orthorhombic AuMg$_2$Sr [Cmcm, #63]
functional: r²SCAN
ΔE$_f$: -0.50 eV per atom

rhombohedral Hf$_6$CuN$_4$ [R$\bar{3}$m, #166]
functional: r²SCAN
ΔE$_f$: -1.41 eV per atom

monoclinic HfCu$_2$Se$_3$ [C2/m, #12]
functional: r²SCAN
ΔE$_f$: -0.86 eV per atom

cubic Ga$_5$Lu$_3$O$_{12}$ [Ia$\bar{3}$d, #230]
functional: r²SCAN
ΔE$_f$: -2.79 eV per atom

rhombohedral CrTiC$_2$ [R$\bar{3}$m, #166]
functional: r²SCAN
ΔE$_f$: -0.42 eV per atom

monoclinic Ba$_2$GeSb$_2$ [P2$_1$/c, #14]
functional: r²SCAN+rVV10
ΔE$_f$: -0.98 eV per atom

trigonal Ga$_2$Pd$_3$Mg [P$\bar{3}$m1, #164]
functional: r²SCAN
ΔE$_f$: -0.68 eV per atom

CuSeO3 [P-1]
functional: r²SCAN
ΔE$_f$: -0.79 eV per atom
expt.: CuSeO3 (phase not stated): formation enthalpy -386.9 kJ/mol (single crystal, 298.15 K, solution calorimetry)

Sc5SiTe4 [I4/m]
functional: r²SCAN+rVV10
ΔE$_f$: -1.26 eV per atom

reidite-type HfSiO$_4$
functional: r²SCAN
ΔE$_f$: -3.38 eV per atom
expt.: HfSiO4 (I41/amd): formation enthalpy -2050 kJ/mol, or -3.542 eV/atom (powder, 298 K, drop solution calorimetry)

orthorhombic Zr$_3$AsN [Cmcm, #63]
functional: r²SCAN
ΔE$_f$: -1.45 eV per atom

tetragonal Zn$_2$GeTe$_4$ [I$\bar{4}$2m, #121]
functional: HSE06
ΔE$_f$: -0.37 eV per atom

Sr24Hf5ZrO36 [P-3]
functional: r²SCAN0
ΔE$_f$: -3.22 eV per atom

tetragonal Zn$_3$Ti$_2$ [P4/m, #83]
functional: r²SCAN
ΔE$_f$: -0.21 eV per atom

Mn6Co5In [Cmmm]
functional: r²SCAN
ΔE$_f$: -0.12 eV per atom

NaTlO [C2/m]
functional: optB86b-vdW
ΔE$_f$: -1.04 eV per atom

hexagonal CuSr [P6$_3$/mmc, #194]
functional: r²SCAN+rVV10
ΔE$_f$: -0.05 eV per atom

cubic Bi$_{12}$Rh$_4$Sr [Im$\bar{3}$, #204]
functional: r²SCAN+rVV10
ΔE$_f$: -0.29 eV per atom

orthorhombic GaMg$_2$AgTe$_4$ [Pmn2$_1$, #31]
functional: r²SCAN
ΔE$_f$: -0.69 eV per atom

monoclinic TiRb$_2$Si$_6$O$_{15}$ [Cc, #9]
functional: r²SCAN
ΔE$_f$: -2.99 eV per atom

cubic Zr$_{15}$YN$_{16}$ [Im$\bar{3}$m, #229], spin-restricted
functional: r²SCAN
ΔE$_f$: -1.94 eV per atom

tetragonal SnZnRb$_2$Se$_4$ [I$\bar{4}$, #82]
functional: r²SCAN
ΔE$_f$: -1.00 eV per atom

SnV3O9 [Cc]
functional: r²SCAN+U
ΔE$_f$: -2.22 eV per atom

monoclinic Zn$_3$Au$_9$Ca$_2$ [C2/c, #15]
functional: r²SCAN
ΔE$_f$: -0.49 eV per atom